Calculated properties

orthorhombic Y6PdCu5 (space group Cmmm) was studied in PBEsol, where its atomic volume equals 20 Å^3/atom.

tetragonal La2AsTe (space group P4/mmm) was studied in r²SCAN, where its atomic volume equals 32 Å^3/atom.

Within r²SCAN, rhombohedral GaAl4P2As3 (space group R3m) is found to have an atomic volume of 22 Å^3/atom.

orthorhombic Sc2Te3 (space group Immm) was studied in PET-OMAD-S+D3(BJ) (machine-learned potential), where its atomic volume equals 27 Å^3/atom. Experimentally, Sc2Te3 (Fddd) has a volume of 29.41 Å³/atom (298 K, diffraction).